Computed values

HSE gives Ti4MnAu3 (space group P4/mmm) a density of states within about 0.2 eV of the Fermi level of 0.432 states/eV per atom, a spin polarisation near the Fermi level of -17.23 % and a largest spin moment on one atom of 0.878 μB. PBEsol+D3(BJ) gives chalcopyrite MgSiP2 (space group I-42d) (+1% uniaxial strain along [100]) an onset of strong absorption (10 per μm) of 2.659 eV, a reflectance at 589 nm of 32.57 %, a refractive index at 589 nm of 3.658, an extinction coefficient at 589 nm of 0.042, a refractive index at 193 nm of 1.485 and an extinction coefficient at 193 nm of 2.606. GGA-PBEsol gives Al$_{4}$BNP$_{4}$ (space group R3m) a volume of 16.4 Å³/atom. SOGGA11 predicts that In$_{2}$N$_{4}$SnZn (space group Pm) has a bulk modulus of 133 GPa. r²SCAN predicts that IrSiTi (space group Pnma) (at 10 GPa) has a volume of 13.9 Å³/atom. rev-vdW-DF2 predicts that Se$_{2}$SnZn (space group P6$_{3}$mc) has a formation energy of -0.42 eV/atom. DFT-LDA predicts that AlCuNi (space group Imma) (at 4.5 GPa) has a density of states within about 0.2 eV of the Fermi level of 0.475 states/eV per atom. HSE gives O$_{4}$Sn$_{2}$Ti (space group P4$_{2}$/mbc) (+1.5% uniaxial strain along [110]) a calculated smallest direct gap of 2.046 eV. In experiments on unstrained O4Sn2Ti (P42/mbc), the band gap is 1.5 eV (powder, surface photovoltage spectroscopy). GGA-PBEsol predicts that CdAsP (space group I212121) has a volume of 23.1 Å³/atom. r²SCAN gives CoH$_{6}$NaZn (space group P312) a calculated band gap of 1.86 eV. r2SCAN+D3(BJ) predicts that 1T-titanium disulfide has a lattice constant a of 3.403 Å, a lattice constant c of 5.684 Å, a density of 3.261 g/cm³, a mean distance to the nearest neighbour of 2.416 Å and a shortest distance from Ti to another atom of 2.416 Å. In the lab, it shows a = 3.407, c = 5.695 Å (CdI2 type, single crystal, X-ray diffraction) and a density of 3.27 g/cm³ (C6). GGA-PBEsol gives Ta4SnC2As (space group P-6m2) a lowest optical phonon at the zone centre (negative if imaginary) of 70.53 cm⁻¹. r²SCAN gives AgMnTe$_{4}$Tl$_{2}$ (space group I$\bar{4}$2m) a volume of 36.0 Å³/atom. r²SCAN gives Au$_{3}$Ca$_{2}$In$_{2}$Pd (space group P3m1) (at 4 GPa) a volume of 20.8 Å³/atom. GGA-PBEsol gives BeCu2GeTe4 (space group I-4) a calculated band gap of 0.00 eV. HSE06+BSE gives scheelite-type lutetium orthovanadate (+3% uniaxial strain along [110]) (remark: doubtful) a binding energy of the lowest direct exciton of 0.903 eV and an energy of the lowest bright exciton of 3.449 eV. GGA-PBEsol predicts that BaCuGaS$_{3}$ (space group Cmcm) has a volume of 20.2 Å³/atom. GGA-PBEsol predicts that S$_{6}$Si$_{5}$ (space group C2/m) has a formation energy of -0.22 eV/atom. DFT-LDA gives C$_{4}$O$_{6}$ (space group P2$_{1}$/c) a calculated band gap of 3.68 eV. r²SCAN gives Na2NbVS4 (space group P-6m2) a bulk modulus of 82 GPa. GGA-PBEsol gives CoInMgZr (space group F$\bar{4}$3m) (on the lattice of MgZrIrIn) (remark: doubtful) a magnetic moment of 0.00 μB/atom. GGA-PBEsol gives O$_{3}$Sr$_{2}$Y (space group P$\bar{3}$m1) (P-3m1 order with 33% unlike pairs) a density of states within about 0.4 eV of the Fermi level of 0.225 states/eV per atom. GGA-PBEsol predicts that GdH$_{3}$ (gadolinium trihydride) (space group P6$_{3}$/mmc) (+1% biaxial strain in the (0001) plane) has a volume of 9.8 Å³/atom. Experimentally, unstrained GdH3 (P-3c1) has a volume of 10.13 Å³/atom (diffraction). GGA-PBEsol predicts that CoN$_{2}$Ti (space group P3m1) has an elastic constant C13 of 174.8 GPa, an elastic constant C33 of 443.9 GPa, an elastic constant C44 of 73.42 GPa, a Poisson's ratio (Hill average) of 0.332, a longitudinal speed of sound in a polycrystal of 8.225 km/s and a transverse speed of sound in a polycrystal of 4.123 km/s. r2SCAN+D3(BJ) predicts that ZnO (zinc oxide) (space group P3m1) (+1.2% biaxial strain in the (0001) plane) has a calculated smallest direct gap of 1.180 eV. In the lab, unstrained ZnO (P63mc) shows a band gap of 3.2 eV (bulk). TM predicts that AgClH$_{2}$O (space group Pmma) (remark: doubtful: it relaxed to a cell whose proportions differ from the given one's by over 8%) has a volume of 13.5 Å³/atom. r²SCAN gives As$_{2}$NbTa (space group Imm2) (-1.2% biaxial strain in the (001) plane) a lattice constant a of 3.400 Å, a lattice constant b of 3.416 Å, a lattice constant c of 11.90 Å, a density of 10.18 g/cm³, a mean distance to the nearest neighbour of 2.608 Å and a shortest distance from As to its first shell of neighbours of 2.607 Å. WC gives Cd3STe2 (space group Imm2) (-3% biaxial strain in the (001) plane) (remark: doubtful) a hole mass (harmonic mean over directions) of 0.146 m_e. GGA-PBEsol gives Hg2Cd3Se5 (space group R3m) a volume of 28.6 Å³/atom. r2SCAN+rVV10 predicts that MnO$_{6}$PdPt (space group P$\bar{3}$1m) (remark: not the ground state) has a density of 7.532 g/cm³, a mean distance to the nearest neighbour of 1.978 Å, a lattice constant a of 5.221 Å and a lattice constant c of 8.450 Å. DFT-LDA gives MgTaRuCu (space group F-43m) a volume of 14.4 Å³/atom. optB88-vdW gives PbTe$_{2}$Zn (space group P4/mmm) (remark: without LO-TO splitting) a highest zone-center phonon of 121 cm-1.